Calculated properties

Within r²SCAN+rVV10, trigonal ordered Rb1.5Na0.5TeO3 (P-3, no. 147) is found to have a cell volume per atom of 19.4 Å³/atom.
cubic Hg3As2Se6 (I-43m, no. 217) was studied in r²SCAN+rVV10, where its cell volume per atom equals 30.1 Å³/atom.
Within r²SCAN, hexagonal RhB (P-6m2, no. 187) is found to have a cell volume per atom of 10.4 Å³/atom.
orthorhombic ZnB6N6 (Pmm2, no. 25) was studied in r²SCAN, where its cell volume per atom equals 11.1 Å³/atom.
tetragonal Nd3Si6N11 (P-42_1m, no. 113) was studied in r²SCAN, where its cell volume per atom equals 12.6 Å³/atom.
Within r²SCAN, rhombohedral Ba2Sr2Ga2TiTeO12 (R-3m, no. 166) is found to have a cell volume per atom of 12.5 Å³/atom.
pyrite-type SiN2 was studied in r²SCAN, where its cell volume per atom equals 7.3 Å³/atom.
cubic Rh2Pd2ZnIn3 (Pn-3m, no. 224) was studied in r²SCAN+rVV10, where its cell volume per atom equals 15.9 Å³/atom.
Within r²SCAN, tetragonal Mn4Fe3CuAs4 (P4/nmm, no. 129) is found to have a cell volume per atom of 14.7 Å³/atom.
InGa3O6 (P-1) was studied in r²SCAN, where its cell volume per atom equals 11.4 Å³/atom.
Within r²SCAN+rVV10, Cs7SbTe2 (P2/m) is found to have a cell volume per atom of 53.7 Å³/atom.
In experiments on NiB (Cmcm), the volume is 8.02 Å³/atom (diffraction). Within r²SCAN, tetragonal NiB (P4_2/nmc, no. 137) is found to have a cell volume per atom of 7.9 Å³/atom.